Computed values

* CuCN2 in R-3m, -3% [0001] uniaxial strain: TM calculated bandgap 0.00 eV
* La3RuSn in Pm-3m: r2SCAN a 5.432 Å, calculated density 6.596 g/cc, ⟨dNN⟩ 2.941 Å
* Ba4Mg4AsP3O2 in Amm2, -1.5% biaxial strain in the (010) plane: HSE06 cell volume per atom 22.0 Å3/atom
* C3H3N7O3 in P-1, under biaxial strain of +1.6% in the (100) plane, other dimensions fixed: r2SCAN+D3(BJ) hole eff. mass (directional harmonic avg.) 4.361 m_e, ΔE vs. the undeformed cell 0.507 meV per atom, average of the two in-plane principal stresses (tension taken as positive) 0.423 GPa
* As2O3 in P63mc, 12 GPa: r2SCAN cell volume per atom 10.5 Å3/atom [expt.: As2O3 (P21/c) at ambient pressure: volume = 15.30 Å³/atom (diffraction)]
* CaGe2O5 in P-1, +1% biaxial strain in the (010) plane: HSE06 cell volume per atom 11.6 Å3/atom [expt.: unstrained CaGe2O5 (P-1): volume = 11.35 Å³/atom (diffraction)]
* PdSi in F-43m: SCAN+rVV10 D(E) averaged from about 0.2 eV below to about 0.2 eV above EF 0.409 states/eV per atom, mean magnitude of the group velocity on the Fermi surface 10.33 10⁵ m/s, energy relative to the Pnma phase 570.5 meV per atom
* Al6NP4As in P3m1: MS1 calculated bandgap 0.69 eV
* Cs2InF5 in P4/mmm, -1.5% (001) biaxial strain: SevenNet-0 (machine-learned potential) cell volume per atom 24.4 Å3/atom
* Mn4Al3 in I4/mmm: PBEsol cell volume per atom 11.7 Å3/atom
* Fe9Al2Ga in C2/m, ordered C2/m structure: MACE-MPA-0 (machine-learned potential) cell volume per atom 12.1 Å3/atom
* AlGaSe2 in Cm: HLE17 hole eff. mass (directional harmonic avg.) 0.604 m_e